DFT results

Task: estimate the rev-vdW-DF2 result for orthorhombic BC2N [No. 17] (under biaxial strain of -0.8% in the (010) plane).
Answer: calculated minimum direct energy gap 2.288 eV

Q: What does HSE give for rhombohedral In3GaO6 [No. 146]?
A: The calculated minimum direct energy gap is 3.058 eV.

Q: What does HSE06@PBE give for PbFCl-type LaOI [P4/nmm]?
A: The calculated minimum direct energy gap is 5.406 eV.
Experimentally, it has a band gap of 4.82 eV (powder, diffuse reflectance).

Task: estimate the HSE06@PBE result for hexagonal InGa2N3 [No. 186] (under biaxial strain of -0.5% in the (0001) plane).
Answer: calculated minimum direct energy gap 1.493 eV

Task: estimate the GGA-PBE result for tetragonal Sr2MoWO8 [No. 82] (same cell size and shape as Ba2MoWO8).
Answer: calculated minimum direct energy gap 3.962 eV

Task: estimate the HSE06@PBE result for hexagonal SiP2O7 [No. 176] (+3% (0001) biaxial strain, out-of-plane dimension fixed).
Answer: calculated minimum direct energy gap 7.722 eV

Task: estimate the PBE+D3(BJ) result for tetragonal AgI.
Answer: calculated minimum direct energy gap 1.224 eV
In the lab, AgI (wurtzite, P63mc) shows a band gap of 2.8 eV (300 K).

Task: estimate the HSE06@PBE result for rhombohedral AlBP2 [No. 160].
Answer: calculated minimum direct energy gap 2.292 eV

Q: What does HSE06@PBE give for Cd4HgS5 [P3m1] (+1.6% uniaxial strain along [0001])?
A: The calculated minimum direct energy gap is 1.424 eV.

Task: estimate the r²SCAN result for orthorhombic Ga2S2Se [No. 44] (under biaxial strain of +2.4% in the (100) plane).
Answer: calculated minimum direct energy gap 0.931 eV

Task: estimate the r²SCAN result for SnGeSiN4 [Pm] (+2% biaxial strain in the (001) plane).
Answer: calculated minimum direct energy gap 1.815 eV

Q: What does HSE06@PBE give for rhombohedral MgZn5O6 [No. 146] (under biaxial strain of +1% in the (0001) plane)?
A: The calculated minimum direct energy gap is 2.828 eV.